{"formula": "CuO", "sg": "P4₂/mmc", "case": "+1% uniaxial deformation along [110]", "xc": "PBE", "lattice constant a [Å]": 2.951, "lattice constant c [Å]": 5.148, "density [g/cm³]": 5.893, "mean distance to the nearest neighbour [Å]": 1.958, "shortest distance from O to its first shell of neighbours [Å]": 1.958, "longest distance from O to its first shell of neighbours [Å]": 1.958, "experiment": "unstrained CuO (tenorite, C2/c): density 6.4 g/cm³"}
{"formula": "W₂Mo₂SeS₇", "sg": "Cm", "case": "under biaxial strain of +2% in the (100) plane", "xc": "PBE+D3(BJ)", "lattice constant a [Å]": 24.85, "lattice constant b [Å]": 3.230, "lattice constant c [Å]": 5.591, "density [g/cm³]": 6.554, "mean distance to the nearest neighbour [Å]": 2.427, "shortest distance from W to its first shell of neighbours [Å]": 2.412}
{"formula": "Co2Ag3Cu11", "sg": "P3m1", "xc": "LDA", "lattice constant a [Å]": 2.580, "lattice constant c [Å]": 33.17, "density [g/cm³]": 9.903, "mean distance to the nearest neighbour [Å]": 2.497, "shortest distance from Cu to its first shell of neighbours [Å]": 2.454, "longest distance from Cu to its first shell of neighbours [Å]": 2.700}
{"formula": "TiNbCN", "sg": "P4/mmm", "xc": "r2SCAN", "lattice constant a [Å]": 3.098, "lattice constant c [Å]": 4.361, "density [g/cm³]": 6.618, "mean distance to the nearest neighbour [Å]": 2.181}
{"formula": "YFe2B", "sg": "P6222", "xc": "PBE", "lattice constant a [Å]": 5.309, "lattice constant c [Å]": 6.808}
{"formula": "BaZnF4", "sg": "Cmc21", "case": "-0.5% uniaxial strain along [100]", "xc": "r2SCAN", "lattice constant a [Å]": 4.192, "lattice constant b [Å]": 14.52, "lattice constant c [Å]": 5.842, "density [g/cm³]": 5.207, "mean distance to the nearest neighbour [Å]": 2.106, "shortest distance from Ba to its first shell of neighbours [Å]": 2.637, "experiment": "BaZnF4 (Cmc21): a = 4.197, b = 14.551, c = 5.842 Å (200 K, diffraction, on the paper's own axes)"}
{"formula": "MgZnSSe", "sg": "P3m1", "case": "-0.8% uniaxial deformation along [0001]", "xc": "PBEsol", "lattice constant a [Å]": 3.991, "lattice constant c [Å]": 13.00, "density [g/cm³]": 3.716, "mean distance to the nearest neighbour [Å]": 2.395, "shortest distance from Se to its first shell of neighbours [Å]": 2.446, "longest distance from Se to its first shell of neighbours [Å]": 2.568}
{"formula": "AgFeZr₂F₁₁", "sg": "C2/m", "xc": "PBE+U", "lattice constant a [Å]": 9.442, "lattice constant b [Å]": 7.008, "lattice constant c [Å]": 7.866, "β of the conventional cell [°]": 115.9}
{"formula": "PbCdGeS₄", "sg": "I4̄", "case": "under biaxial strain of -1.2% in the (001) plane", "xc": "PBEsol", "lattice constant a [Å]": 6.475, "lattice constant c [Å]": 9.091, "density [g/cm³]": 4.535, "mean distance to the nearest neighbour [Å]": 2.355, "shortest distance from Cd to its first shell of neighbours [Å]": 2.514, "longest distance from Cd to its first shell of neighbours [Å]": 2.514}
{"formula": "Rb₂NiP₂", "sg": "Cmcm", "xc": "PBE", "lattice constant a [Å]": 6.700, "lattice constant b [Å]": 14.20, "lattice constant c [Å]": 5.780}
{"formula": "Co₄TiGeO₈", "sg": "Cm", "xc": "PBE+U", "lattice constant a [Å]": 10.34, "lattice constant b [Å]": 5.979, "lattice constant c [Å]": 5.964, "β of the conventional cell [°]": 125.1}
{"formula": "Ba2LaTaO6", "sg": "R-3", "case": "at 8 GPa", "xc": "PBE", "lattice constant a [Å]": 6.097, "lattice constant c [Å]": 14.53, "density [g/cm³]": 7.354, "mean distance to the nearest neighbour [Å]": 2.164, "shortest distance from O to its first shell of neighbours [Å]": 1.996, "longest distance from O to its first shell of neighbours [Å]": 1.996}
{"formula": "Hf4ZrN5", "sg": "R-3m", "case": "at 10 GPa", "xc": "PBEsol", "lattice constant a [Å]": 3.146, "lattice constant c [Å]": 38.70, "density [g/cm³]": 13.15, "mean distance to the nearest neighbour [Å]": 2.218, "shortest distance from N to its first shell of neighbours [Å]": 2.200, "longest distance from N to its first shell of neighbours [Å]": 2.263}
{"formula": "GeBi₂Sb₂Te₇", "sg": "P3̄m1", "case": "under biaxial strain of -1% in the (0001) plane", "xc": "rev-vdW-DF2", "lattice constant a [Å]": 4.304, "lattice constant c [Å]": 24.05, "density [g/cm³]": 7.005, "mean distance to the nearest neighbour [Å]": 3.044, "shortest distance from Te to its first shell of neighbours [Å]": 2.996, "longest distance from Te to its first shell of neighbours [Å]": 3.260}
{"formula": "SrCaHf₂O₆", "sg": "P4/mmm", "case": "pressure: 4 GPa", "xc": "LDA", "lattice constant a [Å]": 5.687, "lattice constant c [Å]": 4.020, "density [g/cm³]": 7.417, "mean distance to the nearest neighbour [Å]": 2.176, "shortest distance from Ca to its first shell of neighbours [Å]": 2.834, "longest distance from Ca to its first shell of neighbours [Å]": 2.843}
{"formula": "PbSiCSn", "sg": "P3m1", "case": "pressure: 2 GPa", "xc": "rev-vdW-DF2", "lattice constant a [Å]": 3.282, "lattice constant c [Å]": 17.43, "density [g/cm³]": 7.476, "mean distance to the nearest neighbour [Å]": 2.364, "shortest distance from Si to its first shell of neighbours [Å]": 1.828, "longest distance from Si to its first shell of neighbours [Å]": 1.978}
{"formula": "cementite (Fe₃C)", "case": "-1% uniaxial deformation along [001]", "xc": "PBE", "lattice constant a [Å]": 5.067, "lattice constant b [Å]": 6.767, "lattice constant c [Å]": 4.457, "density [g/cm³]": 7.804, "mean distance to the nearest neighbour [Å]": 1.982, "shortest distance from C to its first shell of neighbours [Å]": 1.966, "experiment": "Fe3C (Pnma): a = 5.084, b = 6.748, c = 4.515 Å (200 K, diffraction, on the paper's own axes); unstrained Fe3C (Pnma): density 7.694 g/cm³ (298 K)"}
{"formula": "MgSc₂Se₄", "case": "isolated sheet", "xc": "PBEsol", "lattice constant a [Å]": 4.089, "mean distance to the nearest neighbour [Å]": 2.536, "height between the outermost atoms [Å]": 9.821}
{"formula": "CoAg₃Cu₂Sn₆", "sg": "P3̄m1", "case": "+3% uniaxial deformation along [112̄0]", "xc": "PBEsol", "lattice constant a [Å]": 4.127, "lattice constant c [Å]": 15.93, "density [g/cm³]": 8.437, "mean distance to the nearest neighbour [Å]": 2.633, "shortest distance from Cu to its first shell of neighbours [Å]": 2.429, "longest distance from Cu to its first shell of neighbours [Å]": 2.763}
{"formula": "WMo3S4Se4", "sg": "Pm", "xc": "rev-vdW-DF2", "lattice constant a [Å]": 5.598, "lattice constant b [Å]": 3.234, "lattice constant c [Å]": 12.73, "density [g/cm³]": 6.597, "mean distance to the nearest neighbour [Å]": 2.454, "β of the conventional cell [°]": 90.02}
{"formula": "Nb₃MoO₆", "sg": "R3", "xc": "r2SCAN", "lattice constant a [Å]": 4.882, "lattice constant c [Å]": 16.43, "density [g/cm³]": 6.911, "mean distance to the nearest neighbour [Å]": 2.091}
{"formula": "TiSn₂S₆", "case": "isolated sheet", "xc": "PBEsol", "lattice constant a [Å]": 3.551, "lattice constant b [Å]": 18.70, "mean distance to the nearest neighbour [Å]": 2.490, "height between the outermost atoms [Å]": 2.961}
{"formula": "InGa₂As₃", "sg": "Imm2", "xc": "PBEsol", "lattice constant a [Å]": 4.098, "lattice constant b [Å]": 12.29, "lattice constant c [Å]": 5.806, "density [g/cm³]": 5.439, "mean distance to the nearest neighbour [Å]": 2.476, "shortest distance from As to its first shell of neighbours [Å]": 2.449}
{"formula": "In₂Al₂N₃Sb", "sg": "P3m1", "case": "pressure: 2 GPa", "xc": "r2SCAN+D3(BJ)", "lattice constant a [Å]": 3.193, "lattice constant c [Å]": 14.45, "density [g/cm³]": 5.820, "mean distance to the nearest neighbour [Å]": 2.064, "shortest distance from Al to its first shell of neighbours [Å]": 1.867, "longest distance from Al to its first shell of neighbours [Å]": 1.923}
{"formula": "PbSrNb₂O₆", "sg": "P4/mmm", "case": "under biaxial strain of -2.4% in the (001) plane", "xc": "r2SCAN", "lattice constant a [Å]": 3.946, "lattice constant c [Å]": 8.255, "density [g/cm³]": 7.450, "mean distance to the nearest neighbour [Å]": 2.155, "shortest distance from Pb to its first shell of neighbours [Å]": 2.790, "longest distance from Pb to its first shell of neighbours [Å]": 2.897}
{"formula": "L10 NiFe", "case": "+2% uniaxial deformation along [001]", "xc": "PBEsol", "lattice constant a [Å]": 2.454, "lattice constant c [Å]": 3.595, "density [g/cm³]": 8.782, "mean distance to the nearest neighbour [Å]": 2.454, "shortest distance from Ni to its first shell of neighbours [Å]": 2.454, "longest distance from Ni to its first shell of neighbours [Å]": 2.499, "experiment": "unstrained NiFe (tetrataenite, P4/mmm): density 8.275 g/cm³ (calculated from cell); unstrained NiFe (tetrataenite, tetraauricupride type, P4/mmm): a = 2.533, c = 3.582 Å (primitive tetragonal cell, Z=1)"}
{"formula": "CrSe₂", "sg": "P3̄m1", "case": "+1% uniaxial deformation along [112̄0]", "xc": "rVV10", "lattice constant a [Å]": 3.558, "lattice constant c [Å]": 5.698, "density [g/cm³]": 5.548, "mean distance to the nearest neighbour [Å]": 2.512, "shortest distance from Se to its first shell of neighbours [Å]": 2.512, "longest distance from Se to its first shell of neighbours [Å]": 2.519, "experiment": "unstrained CrSe2 (octahedral coordination, P-3m1): a = 3.399, c = 5.915 Å"}
{"formula": "Mg₃ZnO₄", "sg": "R3m", "case": "under biaxial strain of +1% in the (0001) plane", "xc": "PBE", "lattice constant a [Å]": 3.037, "lattice constant c [Å]": 60.02, "density [g/cm³]": 4.204, "mean distance to the nearest neighbour [Å]": 2.142, "shortest distance from Zn to its first shell of neighbours [Å]": 2.160, "longest distance from Zn to its first shell of neighbours [Å]": 2.171}
{"formula": "Tb2MnGe2", "sg": "C2/m", "xc": "PBE", "lattice constant a [Å]": 10.91, "lattice constant b [Å]": 4.262, "lattice constant c [Å]": 10.23, "β of the conventional cell [°]": 118.0}
{"formula": "SnSi3C4", "sg": "Amm2", "case": "-0.8% uniaxial strain along [100]", "xc": "PBEsol", "lattice constant a [Å]": 3.174, "lattice constant b [Å]": 6.416, "lattice constant c [Å]": 9.102, "density [g/cm³]": 4.497, "mean distance to the nearest neighbour [Å]": 1.912, "shortest distance from Sn to its first shell of neighbours [Å]": 2.070}
{"formula": "Zn2SSe", "sg": "Cm", "xc": "PBEsol", "lattice constant a [Å]": 6.732, "lattice constant b [Å]": 11.66, "lattice constant c [Å]": 6.729, "density [g/cm³]": 4.835, "mean distance to the nearest neighbour [Å]": 2.350, "β of the conventional cell [°]": 109.4}
{"formula": "TiZr₂O₆", "sg": "Immm", "xc": "PBE", "lattice constant a [Å]": 3.577, "lattice constant b [Å]": 5.028, "lattice constant c [Å]": 10.60, "density [g/cm³]": 5.685, "mean distance to the nearest neighbour [Å]": 2.137}